trigonal SnLiRbCl6 (#149) by r2SCAN+D3(BJ) → lowest optical phonon at the zone centre (negative if imaginary) 51.24 cm⁻¹, mean electronic relative permittivity 2.591, long-wavelength refractive index (mean over directions) 1.610, birefringence (extraordinary less ordinary index) -0.072
tetragonal NbTaTi (#107) by HSE06 → lowest optical phonon at the zone centre (negative if imaginary) 151.5 cm⁻¹
monoclinic Al4N2PSb (#8) by SevenNet-l3i5 (machine-learned potential) → bulk modulus 90 GPa
tetragonal ordered Mg0.5Zn0.5O (#115), at 10 GPa by GLLB-SC → computed smallest direct gap 4.532 eV [experiment: Mg0.5Zn0.5O (alloy, P63mc): band gap = 4.5 eV (film)]
trigonal Sn2NbSr2BaO9 (#156) by PBEsol (remark: doubtful: a missing or small moment may come from starting with too little spin, or none) → density of states within about 0.4 eV of the Fermi level 0.230 states/eV per atom
orthorhombic CdMg2Se3 (#36) by HSE06 (remark: doubtful: it includes the strain energy of another functional's geometry) → energy of mixing from CdSe and MgSe in the P63mc structure 0.675 meV/atom
monoclinic BiYK2SeS3 (#6) by PBEsol → mean electronic relative permittivity 6.315, long-wavelength refractive index (mean over directions) 2.513
orthorhombic ordered Si0.5Ge0.5Cl2 (#31), (100) biaxial strain, ε_∥ = +3%, ε_⊥ = 0 by LDA → energy relative to the unstrained cell 3.371 meV/atom, mean in-plane stress, positive in tension 0.634 GPa